DFT results

Fe3CoNi8 (#47) by EAM (force field) => cell volume per atom 11.1 Å³ per atom
KAg2PS4 (#121) by PET-OMAD-S (machine-learned potential) => cell volume per atom 21.9 Å³ per atom [experimental value: volume = 22.56 Å³/atom (diffraction)]
RuCu2Al6 (Cmmm) by PBEsol => cell volume per atom 16.1 Å³ per atom
GeSiCSn (P3m1) by MACE-MPA-0 (machine-learned potential) => cell volume per atom 18.8 Å³ per atom
MnPdCoCu5 (#25) by PW91 => cell volume per atom 12.5 Å³ per atom
RbNaCO3 (#156) by PET-OMAD-S (machine-learned potential) => cell volume per atom 15.8 Å³ per atom
RuPdGe2 (#31), ε_biax = +0.75% in the (100) plane by r2SCAN => cell volume per atom 15.4 Å³ per atom
HfTaC2 (#115), ε_biax = -2% in the (100) plane by PBEsol => cell volume per atom 14.3 Å³ per atom
Sc5InN6 (C2/m), -0.5% biaxial strain in the (100) plane by PBEsol => cell volume per atom 11.3 Å³ per atom
A15 Mo3Pt (#223), ε_biax = +1% in the (111) plane by PET-MAD-S 1.6 (machine-learned potential) => cell volume per atom 15.6 Å³ per atom [experimental value: unstrained Mo3Pt (Pm-3n): volume = 15.50 Å³/atom (diffraction)]
ilmenite-type LiNbO3 by PBEsol => cell volume per atom 11.0 Å³ per atom [experimental value: volume = 11.26 Å³/atom (diffraction)]
Pb2TiSnO6 (P4/mmm) by AM05 => cell volume per atom 13.0 Å³ per atom